Simulation summary

LDA predicts that Co2NiSi6 [P-3m1] has an average DOS within approximately ±0.2 eV of the Fermi level of 0.229 states/eV per atom.

HSEsol predicts that orthorhombic SiGe [Pmm2] has a calculated lowest direct band-gap energy E_dir of 1.112 eV.

LDA gives monoclinic Al2B3N2P3 [Cm] a formation energy of -0.52 eV atom⁻¹.

PET-MAD-S 1.6 (machine-learned potential) predicts that orthorhombic Hg2PbSe2Te [Immm] has a Hill-averaged shear modulus G_H of 19.08 GPa and a Hill-averaged Young's modulus of 50.68 GPa.

r²SCAN gives rhombohedral LaLuIn2O6 [R32] (remark: doubtful: it includes the strain energy of another functional's geometry) a formation energy of -2.73 eV atom⁻¹.

LDA (VWN) gives rhombohedral AsSbSe2Te [R3m] (remark: doubtful: the gap is so narrow that the bands may be inverted) a hole eff. mass (directional harmonic avg.) of 0.135 m_e.

When unstrained ZrO2 (monoclinic, P21/c) is measured, the smallest direct gap is 5.3 eV (electron energy loss spectroscopy). HSE06 predicts that rutile-type ZrO2 (+1.2% equibiaxial strain in (001)) has a calculated lowest direct band-gap energy E_dir of 5.248 eV.

PBE+D3(BJ) predicts that hexagonal TaMoS4 [P-6m2] (+1% equibiaxial strain in (0001)) has a lattice parameter a of 3.258 Å, a lattice parameter c of 11.97 Å, a density ρ of 6.112 g/cm^3, a mean NN distance of 2.440 Å, a distance from molybdenum to the closest atom in its first coordination shell of 2.423 Å and a longest Mo bond length in the first coordination shell of 2.423 Å.

PET-MAD-S 1.6 (machine-learned potential) gives rhombohedral Ag2Cu2Al [R3m] (+1.2% [0001] uniaxial strain) an average volume per atom of 14.8 Å³ per atom.

LDA predicts that tetragonal LiMnVF6 [P42nm] (remark: doubtful: it includes the strain energy of another functional's geometry) has a formation energy of -2.75 eV atom⁻¹.

LDA predicts that B6N5P [Cm] (+0.8% biaxial strain in the (001) plane) (remark: doubtful) has an average DOS within approximately ±0.4 eV of the Fermi level of 0.100 states/eV per atom.

PBEsol predicts that Na4Cl3Br [P4/mmm] has a hole eff. mass (directional harmonic avg.) of 0.861 m_e.

Measurements on FeGaO3 (Pna21) find an ordered moment of 3.9 μB (for Fe, Fe1 site). PBE gives FeGaO3 [R32] (remark: not the ground state) a largest atomic spin magnetic moment of 4.000 Bohr magnetons.

SevenNet-0 (machine-learned potential) predicts that orthorhombic HfTiSi4 [Amm2] (+2% [001] uniaxial strain) has an energy relative to the unstrained structure of 1.714 meV atom⁻¹ and a uniaxial stress σ (positive in tension) of 1.801 GPa.

PET-OMat-S (machine-learned potential) gives monoclinic In2Ni3Sn2 [C2/m] (remark: doubtful: it relaxed to a cell whose proportions differ from the given one's by over 8%; without LO-TO splitting) a highest-frequency Γ mode without LO–TO splitting of 206 1/cm.

PBE gives beta-KBiS2 a static dielectric constant κ of 43.4.